First-principles data

delta-SnAu (space group P6_3/mmc, no. 194) by vdW-DF (remark: doubtful: it includes the strain energy of another functional's geometry) -> formation energy 0.04 eV/atom; vs experiment: formation enthalpy -30.5 kJ/mol, or -0.158 eV per atom (at 273 K, by metal solution calorimetry)
Ti5Si3 (space group P6_3/mcm, no. 193) by LDA -> formation energy -0.84 eV/atom; vs experiment: formation enthalpy -579 kJ/mol (hexagonal)
orthorhombic perovskite NbKO3, started as Amm2 by MACE-MPA-0+D3(BJ) (machine-learned potential) -> formation energy -2.66 eV/atom; vs experiment: formation enthalpy -1336 kJ/mol (orthorhombic perovskite, powder, 298 K, oxide melt solution calorimetry with thermochemical cycle)
Al5PAs4 (space group Cm, no. 8) by r2SCAN -> formation energy -0.65 eV/atom
TaInCl8 (space group P2, no. 3) by PET-OMat-S+D3(BJ) (machine-learned potential) -> formation energy -1.50 eV/atom
In4Se3 (space group R-3m, no. 166) by PW91 (remark: doubtful: it includes the strain energy of another functional's geometry) -> formation energy -0.44 eV/atom
Al2B4N5Sb (space group Cm, no. 8) by r2SCAN (remark: doubtful: it includes the strain energy of another functional's geometry) -> formation energy -0.54 eV/atom
Pb2SiGe3 (space group P3m1, no. 156) by PBE -> formation energy 0.22 eV/atom
W3NbS8 (space group P-6m2, no. 187) by rSCAN (remark: doubtful: it includes the strain energy of another functional's geometry) -> formation energy -1.00 eV/atom
α-quartz SiO2 by PBEsol -> formation energy -2.88 eV/atom; vs experiment: formation enthalpy -910.9 kJ/mol (low quartz (α-quartz), 298 K)
defect chalcopyrite Ga2ZnS4 by r2SCAN+D3(BJ) (remark: doubtful: it includes the strain energy of another functional's geometry) -> formation energy -0.96 eV/atom
AlNiIrCo (space group Pmmm, no. 47) by r2SCAN (remark: doubtful: it includes the strain energy of another functional's geometry) -> formation energy -0.36 eV/atom
zinc blende CdSe by PBEsol -> formation energy -0.56 eV/atom; vs experiment: CdSe (P63mc): formation enthalpy -32.6 kcal/mol, or -0.707 eV/atom (300 K)
CsRbH2 (space group R-3m) by LDA (remark: doubtful: it includes the strain energy of another functional's geometry) -> formation energy -0.29 eV/atom
Mg3EuGe3 (space group Cmcm) by PBE+U -> formation energy -0.38 eV/atom
Mo3Ti3C2N4 (space group P3m1, no. 156) by r2SCAN -> formation energy -0.91 eV/atom
Ni2PdRuGe4 (space group Pm, no. 6) by PBE -> formation energy -0.31 eV/atom
CrS2 (space group R-3m, no. 166) by MACE-MPA-0 (machine-learned potential) (remark: doubtful: it includes the strain energy of another functional's geometry) -> formation energy -0.49 eV/atom
GeVCSn (space group P3m1) by PBEsol -> formation energy 0.69 eV/atom
ZnPb2O3 (space group Immm, no. 71) by WC (remark: doubtful: it includes the strain energy of another functional's geometry) -> formation energy -0.96 eV/atom
MoWSe4 (space group Pmma, no. 51) by rev-vdW-DF2 -> formation energy -0.62 eV/atom
Al2InSb2As (space group Imm2, no. 44) by PBEsol -> formation energy -0.17 eV/atom
W2Ta2Se7Te (space group P3m1) by PBE+D3(BJ) -> formation energy -0.61 eV/atom
TaTe2 (space group P6_3/mmc, no. 194) by optB88-vdW -> formation energy -0.29 eV/atom
Pb4GeSe3Te2 (space group Cm) by PET-OMAD-S (machine-learned potential) -> formation energy -0.38 eV/atom
TaBiTe4 (space group P-6m2, no. 187) by PBE+D3(BJ) -> formation energy -0.09 eV/atom
VW2Ge3Si3 (space group Cm) by PBE (remark: doubtful: it includes the strain energy of another functional's geometry) -> formation energy -0.15 eV/atom
SnSi4C3Ge2 (space group P3m1) by rev-vdW-DF2 -> formation energy 0.10 eV/atom
cubic ZrO2 (space group Fm-3m, no. 225) by PBE -> formation energy -3.38 eV/atom; vs experiment: ZrO2 (monoclinic, P21/c): formation enthalpy -1100 kJ/mol (298 K)
WS (space group P-6m2, no. 187) by r2SCAN -> formation energy 0.17 eV/atom
PdZrSi4 (space group Amm2, no. 38) by r2SCAN (remark: doubtful: it includes the strain energy of another functional's geometry) -> formation energy -0.17 eV/atom
AuPtFe6 (space group P4/mmm, no. 123) by PBE (remark: doubtful: it includes the strain energy of another functional's geometry) -> formation energy 0.00 eV/atom